Computed values

With PBE, we obtain for ordered PbS0.25Se0.75 in P4/mmm (remark: without LO-TO splitting) a highest Γ-point phonon frequency of 167 cm^-1.
With PBEsol, we obtain for ordered In0.5Al0.5Sb in P-4m2 (at 8 GPa) (remark: without LO-TO splitting) a highest Γ-point phonon frequency of 353 cm^-1.
Calculations on MgCoO2 in Pmn2_1 with rigid-ion Morse (force field) (remark: without LO-TO splitting) yield a highest Γ-point phonon frequency of 615 cm^-1.
With EAM (force field), we obtain for Co3Fe in C2/m (remark: without LO-TO splitting) a highest Γ-point phonon frequency of 307 cm^-1.
Calculations on Cd5SeTe4 in Imm2 with Stillinger-Weber (force field) (remark: without LO-TO splitting) yield a highest Γ-point phonon frequency of 233 cm^-1.
With rigid-ion Morse (force field), we obtain for tetragonal SrSnO3 in I4/mcm (remark: without LO-TO splitting) a highest Γ-point phonon frequency of 860 cm^-1.
Calculations on Al2Ru in Fm-3m with PBEsol (remark: without LO-TO splitting) yield a highest Γ-point phonon frequency of 326 cm^-1.
With LDA, we obtain for MgCuPBr in P4/mmm (remark: without LO-TO splitting) a highest Γ-point phonon frequency of 318 cm^-1.
With MACE-MPA-0 (machine-learned potential), we obtain for CdHg2Se2Te in Imm2 (remark: without LO-TO splitting) a highest Γ-point phonon frequency of 117 cm^-1.
With PET-OMAD-S (machine-learned potential), we obtain for ordered InAs0.5P0.5 in P-4m2 (+2% uniaxial strain along [001]) (remark: without LO-TO splitting) a highest Γ-point phonon frequency of 295 cm^-1.
Calculations on ordered Ga0.75Al0.25N in R-3m with MACE-MPA-0 (machine-learned potential) (remark: without LO-TO splitting) yield a highest Γ-point phonon frequency of 675 cm^-1.
Calculations on D022 vanadium trialuminide (+3.6% biaxial strain in the (001) plane) with LDA (remark: without LO-TO splitting) yield a highest Γ-point phonon frequency of 340 cm^-1.
With PBEsol, we obtain for Al4PAs2Sb in Cm (remark: without LO-TO splitting) a highest Γ-point phonon frequency of 410 cm^-1.
With PET-OMat-S (machine-learned potential), we obtain for K2PbCuBr6 in Fm-3m (remark: without LO-TO splitting) a highest Γ-point phonon frequency of 165 cm^-1.
With SevenNet-0 (machine-learned potential), we obtain for MoCr3O8 in Cmmm (remark: without LO-TO splitting) a highest Γ-point phonon frequency of 747 cm^-1.
Calculations on NaLiAl2Se4 in C222_1 with MACE-MPA-0 (machine-learned potential) (remark: without LO-TO splitting) yield a highest Γ-point phonon frequency of 378 cm^-1.
With PBE, we obtain for c-trizirconium tetranitride in I-43d (remark: without LO-TO splitting) a highest Γ-point phonon frequency of 644 cm^-1.
Calculations on SnSi3C2Ge2 in P3m1 with PET-MAD-S 1.6 (machine-learned potential) (remark: without LO-TO splitting) yield a highest Γ-point phonon frequency of 806 cm^-1.
With PBE, we obtain for KZnP in P6_3/mmc (+2% biaxial strain in the (0001) plane) (remark: without LO-TO splitting) a highest Γ-point phonon frequency of 279 cm^-1.
With PBEsol, we obtain for AlCu in Pm-3m (remark: without LO-TO splitting) a highest Γ-point phonon frequency of 254 cm^-1.
Calculations on ScBN2 in P-6m2 with rVV10 (remark: without LO-TO splitting) yield a highest Γ-point phonon frequency of 924 cm^-1.
Calculations on MgCd3Se2Te2 in P3m1 with PET-OMat-S (machine-learned potential) (remark: without LO-TO splitting) yield a highest Γ-point phonon frequency of 264 cm^-1.
With MACE-MPA-0 (machine-learned potential), we obtain for PtNi3Ge4 in R3 (remark: without LO-TO splitting) a highest Γ-point phonon frequency of 197 cm^-1.
Calculations on B1 hafnium monocarbide (-3% biaxial strain in the (110) plane) with PBE (remark: without LO-TO splitting) yield a highest Γ-point phonon frequency of 528 cm^-1.
Experimentally, KBr (Fm-3m) has a highest zone-centre phonon of 115 cm⁻¹ (film, far-infrared transmission). With PBEsol, we obtain for KBr in F-43m (remark: without LO-TO splitting) a highest Γ-point phonon frequency of 122 cm^-1.
In the lab, unstrained SiC (3C (zinc blende), F-43m) shows a highest zone-centre phonon of 797.5 cm⁻¹ (292 K, FTIR reflectance). Calculations on zinc-blende carborundum (+2% uniaxial strain along [001], other dimensions held) with PBE (remark: without LO-TO splitting) yield a highest Γ-point phonon frequency of 759 cm^-1.
Calculations on barium titanium selenide (BaTiSe3) in Amm2 with MACE-MPA-0 (machine-learned potential) (remark: without LO-TO splitting) yield a highest Γ-point phonon frequency of 262 cm^-1.
Calculations on PbSiP2 in P3m1 (at 2 GPa) with LDA (remark: without LO-TO splitting) yield a highest Γ-point phonon frequency of 525 cm^-1.
With Stillinger-Weber (force field), we obtain for CdHgZnTe3 in P3m1 (-2.4% biaxial strain in the (0001) plane) (remark: without LO-TO splitting) a highest Γ-point phonon frequency of 269 cm^-1.
As measured, AlN (F-43m) has a highest zone-centre phonon of 646 cm⁻¹ (film, infrared spectroscopic ellipsometry). Calculations on layered hexagonal aluminium nitride in P6_3/mmc with PBE (remark: without LO-TO splitting) yield a highest Γ-point phonon frequency of 679 cm^-1.
Calculations on SrCaNCl in R3m (+3.6% biaxial strain in the (0001) plane, other dimensions held) with PBE (remark: without LO-TO splitting) yield a highest Γ-point phonon frequency of 362 cm^-1.
Calculations on In2AlSbAs2 in I-4m2 (-3% biaxial strain in the (001) plane) with PET-OMat-S (machine-learned potential) (remark: without LO-TO splitting) yield a highest Γ-point phonon frequency of 335 cm^-1.